{"compound": "monoclinic ordered NiGe0.5Si0.5", "space_group": "P2_1/m, no. 11", "system": "(001) in-plane biaxial strain of -2.4%", "method": "DFT-PBEsol", "largest Si–ligand distance in the first coordination shell [Å]": 2.363, "strain perpendicular to the (001) plane [%]": 2.704}
{"compound": "anatase HfO2", "system": "(001) in-plane biaxial strain of -0.5%", "method": "DFT-PBEsol", "total energy per atom referenced to zero strain [meV/atom]": 0.701, "mean in-plane stress (negative in compression) [GPa]": -1.482}
{"compound": "orthorhombic Zr2HfSn3O9", "space_group": "Cmmm, no. 65", "method": "DFT (LDA)", "remark": "doubtful", "orientationally averaged effective hole mass (harmonic average) [m₀]": 0.394}
{"compound": "FeCaSi2O6 hedenbergite", "system": "non-spin-polarized", "method": "DFT-PBEsol", "cell length a [Å]": 9.674, "cell parameter along the b axis [Å]": 8.717, "lattice parameter c [Å]": 5.195, "ρ [g/cc]": 3.928, "nearest-neighbor distance averaged over all atoms [Å]": 1.726, "observed": "FeCaSi2O6 (C2/c): a = 9.845, b = 9.029, c = 5.245 Å (single crystal, 298 K, single-crystal X-ray diffraction, on the paper's own axes); FeCaSi2O6 (hedenbergite, monoclinic, C2/c): density = 3.62 g/cm³"}
{"compound": "B1 SrSe", "method": "rev-vdW-DF2", "average electron effective mass [m₀]": 0.37}
{"compound": "NiAs-type MoN", "space_group": "P63/mmc", "system": "-2.4% uniaxial strain along [0001]", "method": "DFT-PBEsol", "cell volume per atom [Å³ per atom]": 10, "observed": "unstrained MoN (P63mc): volume = 10.01 Å³/atom (diffraction)"}
{"compound": "monoclinic Ga7Cd3Mn2", "space_group": "C2/m, no. 12", "method": "DFT-PBE", "cell volume per atom [Å³ per atom]": 19}
{"compound": "trigonal SiC", "space_group": "P3m1, no. 156", "system": "at a pressure of 4.5 GPa", "method": "EDIP (force field)", "cell volume per atom [Å³ per atom]": 10, "observed": "SiC (51-layer polytype, R3m) at ambient pressure: volume = 10.34 Å³/atom (diffraction)"}
{"compound": "orthorhombic ordered Si0.5Ge0.5", "space_group": "Imm2, no. 44", "system": "uniaxial [100] strain of -1.6%", "method": "DFT-PBEsol", "cell length a [Å]": 3.859, "cell parameter along the b axis [Å]": 3.926, "lattice parameter c [Å]": 27.79, "ρ [g/cc]": 3.972, "nearest-neighbor distance averaged over all atoms [Å]": 2.380, "smallest first-neighbour distance of germanium [Å]": 2.384}
{"compound": "cubic Fe2Ni", "space_group": "Fm-3m, no. 225", "method": "PET-OMat-S (machine-learned potential)", "formation energy per atom [eV atom⁻¹]": 0.5}
{"compound": "TiCu3O4", "space_group": "P2/m", "system": "at 4.5 GPa", "method": "LAK", "theoretical band gap E_g [eV]": 0.6, "observed": "TiCu3O4 (phase not stated) at ambient pressure: optical gap = 2.15 eV ((Ahν)^1/2 plot, UV-Vis DRS Tauc plot)"}
{"compound": "tetragonal ZnCu2GeTe4", "space_group": "I-4, no. 82", "system": "(001) in-plane biaxial strain of +0.8%", "method": "DFT (r2SCAN)", "theoretical band gap E_g [eV]": 0.0}
{"compound": "tetragonal AlTlSSe", "space_group": "P4/mmm, no. 123", "method": "DFT-PBE", "elastic modulus C13 [GPa]": 44.92, "elastic modulus C33 [GPa]": 52.07, "elastic modulus C44 [GPa]": 17.50, "Hill-averaged Poisson ratio": 0.366, "speed of sound (longitudinal, polycrystalline) [km s⁻¹]": 3.459, "S-wave velocity of the polycrystalline material [km s⁻¹]": 1.591}
{"compound": "rhombohedral SnCdN2", "space_group": "R3m, no. 160", "method": "PBE+D3(BJ)", "density of states N(E) averaged over approximately E_F ± 0.2 eV [states/eV per atom]": 0.168, "Fermi velocity averaged over the Fermi surface [10⁵ m/s]": 1.861}
{"compound": "1T-TiLiSe2", "space_group": "P-3m1, no. 164", "method": "MACE-MPA-0 (machine-learned potential)", "cell volume per atom [Å³ per atom]": 19}
{"compound": "rhombohedral TiKSe2", "space_group": "R3m, no. 160", "system": "(0001) in-plane biaxial strain of -3%", "method": "DFT (r2SCAN)", "density of states N(E) averaged over approximately E_F ± 0.2 eV [states/eV per atom]": 0.309, "Fermi velocity averaged over the Fermi surface [10⁵ m/s]": 2.459, "spin polarisation of the electronic states near the Fermi level [%]": 69.30, "highest spin moment of any atom [Bohr magnetons]": 0.828}
{"compound": "GaNO4", "space_group": "P3221", "method": "SevenNet-l3i5 (machine-learned potential)", "min. optical phonon freq. at Γ (imag. as negative) [cm⁻¹]": 64.36}
{"compound": "antifluorite Mg2Sn", "space_group": "Fm-3m", "method": "DFT-PBE", "remark": "without LO-TO splitting", "maximum zone-center phonon frequency (no LO-TO splitting) [cm⁻¹]": 208, "observed": "highest zone-centre phonon = 221 cm⁻¹ (antifluorite, ceramic, 300 K, Raman spectroscopy)"}
{"compound": "α-NaS", "space_group": "P-62m, no. 189", "method": "DFT-PBEsol", "formation energy per atom [eV atom⁻¹]": -0.9, "observed": "formation enthalpy = -94.9 kcal/mol for Na2S2 (298 K)"}
{"compound": "trigonal TiLaAsO6", "space_group": "P312, no. 149", "method": "DFT-PBE", "ρ [g/cc]": 5.083, "nearest-neighbor distance averaged over all atoms [Å]": 1.946, "cell length a [Å]": 5.097, "lattice parameter c [Å]": 5.194, "mean distance d_avg of the 6 nearest atoms from the As site [Å]": 1.868}
{"compound": "BaSrHf2O6", "space_group": "Amm2", "method": "SevenNet-l3i5+D3(BJ) (machine-learned potential)", "remark": "doubtful", "formation energy per atom [eV atom⁻¹]": -3.5}
{"compound": "tetragonal TiNbBa2O6", "space_group": "P4/mmm, no. 123", "method": "DFT-PBE", "compression modulus [GPa]": 164}
{"compound": "trigonal GaBP2", "space_group": "P3m1, no. 156", "system": "uniaxial [0001] strain of +2%", "method": "vdW-DF-C09", "total energy per atom referenced to zero strain [meV/atom]": 5.484, "longitudinal stress in uniaxial tension (+) or compression (−) [GPa]": 5.400}
{"compound": "monoclinic ordered Ga0.5In0.5As0.5Sb0.5", "space_group": "C2/m, no. 12", "method": "PET-OMAD-S (machine-learned potential)", "cell volume per atom [Å³ per atom]": 22}
{"compound": "orthorhombic CoLuGe2O7", "space_group": "Cmme, no. 67", "method": "DFT (r2SCAN)", "magnetization M [μB/atom]": 0.0}
{"compound": "orthorhombic Mo2WSi6", "space_group": "C222, no. 21", "system": "uniaxial [100] strain of +2%", "method": "DFT-PBE", "remark": "without LO-TO splitting", "maximum zone-center phonon frequency (no LO-TO splitting) [cm⁻¹]": 417}
{"compound": "orthorhombic Zn3Se2S", "space_group": "Imm2, no. 44", "method": "DFT (LDA)", "formation energy per atom [eV atom⁻¹]": -0.7}
{"compound": "Sr2MnVO6", "space_group": "P4/mmm", "method": "DFT-PBEsol", "magnetization M [μB/atom]": 0.3}
{"compound": "TaNb3N4", "space_group": "C2/m", "method": "DFT (r2SCAN)", "formation energy per atom [eV atom⁻¹]": -1.2}
{"compound": "trigonal ordered Hg0.25Mg0.75S0.75Se0.25", "space_group": "P3m1, no. 156", "method": "AM05", "theoretical E_g^dir [eV]": 1.186}
{"compound": "rhombohedral ordered K0.8Na0.2Cl", "space_group": "R-3m, no. 166", "system": "(0001) in-plane biaxial strain of -1.2%", "method": "DFT-PBE", "strain perpendicular to the (0001) plane [%]": 1.068}
{"compound": "monoclinic Al3In3P4As2", "space_group": "Cm, no. 8", "method": "PET-OMat-S+D3(BJ) (machine-learned potential)", "G_H [GPa]": 35.28, "E_Hill [GPa]": 90.81, "Hill-averaged Poisson ratio": 0.287, "calculated Vickers hardness (empirical relation) [GPa]": 5.327, "speed of sound (longitudinal, polycrystalline) [km s⁻¹]": 5.366, "S-wave velocity of the polycrystalline material [km s⁻¹]": 2.933}